## Pd14AuBi (P4/mmm), neutral Pd vacancy (site 5 of 5), 32-atom cell
DFT (r2SCAN) results
mean radial shift ⟨Δr⟩ of the defect's first neighbours (negative if inward): -0.044 Å
maximum host-atom displacement Δr<sub>max</sub>: 0.083 Å

## Nb<sub>3</sub>TiC<sub>2</sub>N<sub>2</sub> (R3m, #160), neutral Ti-site vacancy, 32-atom supercell
DFT-PBEsol results
mean density of states in a window of roughly ±0.4 eV centred on E<sub>F</sub>: 0.336 states/eV per atom

## IrTa, (101) film, film thickness ~11 Å, {210}-oriented with respect to the parent cubic axes
DFT-PBEsol results
a-axis lattice constant: 3.890 Å
lattice constant b: 9.165 Å
average nearest-neighbor distance: 2.679 Å
geometric thickness (center to center of the outermost atoms): 9.293 Å

## Ni<sub>2</sub>LaMgSi<sub>2</sub> (P-3m1, #164)
DFT-PBEsol results
lowest ω<sub>opt</sub>(Γ) (< 0 if imaginary): 87.29 cm⁻¹

## tialite (aluminum titanate), Ru-on-Ti substitution, dopant: Ru, 16.7%
DFT-PBEsol results
remark: doubtful: two programs disagree under PBEsol
largest local magnetic moment (spin contribution): 1.147 μ_B

## NiSn<sub>2</sub>F<sub>6</sub> (10-10) surface (P-3, #147), t<sub>film</sub> = 20.3 Å
DFT (r2SCAN) results
largest local magnetic moment (spin contribution): 1.751 μ_B

## Cd<sub>3</sub>MgSe<sub>3</sub>Te (P3m1, #156)
hybrid DFT (HSE06) results
a-axis lattice constant: 4.393 Å
lattice parameter c: 14.32 Å
volumetric mass density: 5.035 g cm⁻³
average nearest-neighbor distance: 2.671 Å
smallest interatomic separation: 2.631 Å

## Ti2Pt3 (Cmcm), (001) surface, 4.6 Å film
r²SCAN+SOC results
work function Φ: 4.52 eV

## Cu<sub>2</sub>PS<sub>4</sub> (I-42m, #121)
DFT (r2SCAN) results
a-axis lattice constant: 5.478 Å
lattice parameter c: 9.047 Å
volumetric mass density: 3.503 g cm⁻³
average nearest-neighbor distance: 2.120 Å
smallest interatomic separation: 2.059 Å

## BaIn4Ge2 (P42/mnm), (001) surface, 11.2 Å film
hybrid DFT (HSE06) results
calculated E<sub>gap</sub>: 0.00 eV

## Rh2ZnIn5 (P42/m), neutral In-on-Zn antisite, 32-atom cell, from the pure elements
DFT-PBEsol results
formation enthalpy: -0.01 eV

## ordered Sr<sub>0.5</sub>Ca<sub>0.5</sub>O (P4/mmm, #123), neutral O-site vacancy (next to 4 Ca and 2 Sr), 32-atom supercell
GW (G₀W₀@r²SCAN) results
calculated gap between the highest occupied and lowest unoccupied levels: 2.461 eV

## AlGa<sub>2</sub>LaMg (100) surface (I-4m2, #119), t<sub>film</sub> = 10.8 Å
v2-sregTM results
work function Φ: 3.91 eV

## ScMn4P2 (P42/mnm)
DFT (LDA) results
remark: doubtful: it includes the strain energy of another functional's geometry
heat of formation: -0.85 eV/atom

## Sn2SSe (R3m), neutral Sn vacancy (next to 3 Se), 28-atom cell
HISS results
calculated gap between the highest occupied and lowest unoccupied levels: 0.000 eV

## MoNb<sub>4</sub>Ta<sub>2</sub>C<sub>7</sub> (R-3m, #166), B-on-C substitution (site 2 of 4), dopant: B, 4.76%
SOGGA results
mean density of states in a window of roughly ±0.4 eV centred on E<sub>F</sub>: 0.389 states/eV per atom

## LaNi2Zn5 (Immm), (010) surface, 3.6 Å film
mBEEF results
remark: doubtful: it includes the strain energy of another functional's geometry
specific surface energy: 1.14 J m-2

## SnHgCu<sub>2</sub>Te<sub>4</sub> (I-42m, #121), vanadium-on-Hg substitution, site fraction 1/4
DFT-PBEsol results
remark: doubtful: the moment doesn't fit the electron count, so bands are partly filled on this k-mesh
net spin magnetic moment per cell: 1.528 μ_B
largest local magnetic moment (spin contribution): 1.732 μ_B

## A15 Nb3Pt (Pm-3n), Mn substituting for Pt, 1 in 8
DFT (r2SCAN) results
mean density of states in a window of roughly ±0.4 eV centred on E<sub>F</sub>: 0.947 states/eV per atom

## Pb<sub>5</sub>Mg<sub>3</sub>S<sub>7</sub>Se (Cm, #8), Te-on-S substitution (site 7 of 7), site fraction 1/21
optPBE-vdW results
remark: doubtful: it includes the strain energy of another functional's geometry
substitution energy E<sub>sub</sub>: 1.14 eV

## HfSnS4 (C2/m)
HSE06+D3(BJ) results
calculated largest E<sub>g</sub> near the Fermi energy: 0.941 eV
calculated gap between the highest occupied and lowest unoccupied levels: 0.941 eV

## AgSbS<sub>3</sub> (C2/m, #12)
hybrid DFT (HSE06) results
calculated E<sub>gap</sub>: 0.00 eV

## ZnCdMgTe<sub>3</sub> (010) surface (Imm2, #44), t<sub>film</sub> = 6.7 Å
DFT-PBEsol results
VBM depth below vacuum: 5.31 eV

## perovskite calcium metaplumbate (100) surface, t<sub>film</sub> = 5.9 Å
hybrid DFT (HSE06) results
calculated lowest direct bandgap: 2.351 eV

## Cu<sub>5</sub>Pt<sub>4</sub> (I4/mmm, #139)
MEAM (force field) results
bulk modulus: 180 GPa

## scandium aluminate perovskite
DFT (r2SCAN) results
volume: 9.3 Å³/atom
experiment: volume 9.30 Å³/atom (293 K, diffraction)

## SnCdPb<sub>2</sub>Te<sub>4</sub> (P4/mmm, #123)
DFT-PBEsol results
volume: 31.3 Å³/atom

## Ti<sub>6</sub>O (P-31c, #163)
SOGGA results
mean density of states in a window of roughly ±0.4 eV centred on E<sub>F</sub>: 0.851 states/eV per atom

## CuZn3Ga (Cmcm), (010) surface, 11.5 Å film
DFT (r2SCAN) results
average nearest-neighbor distance: 2.507 Å
height difference between the highest and lowest nuclei in the film: 9.767 Å
smallest interatomic separation: 2.441 Å

## Zn<sub>5</sub>Zr<sub>4</sub>Ca (P4/mmm, #123)
PET-OMat-S (machine-learned potential) results
volume: 19.6 Å³/atom

## SrHfO<sub>3</sub> (strontium hafnate) (P4/mbm, #127)
DFT-PBEsol results
remark: doubtful
volume: 13.5 Å³/atom

## AgLaSeTe (P2<sub>1</sub>/c, #14), neutral Te-on-Se antisite defect, 32-atom cell, chemical potentials of the pure elements
hybrid DFT (HSE06) results
formation enthalpy: 0.85 eV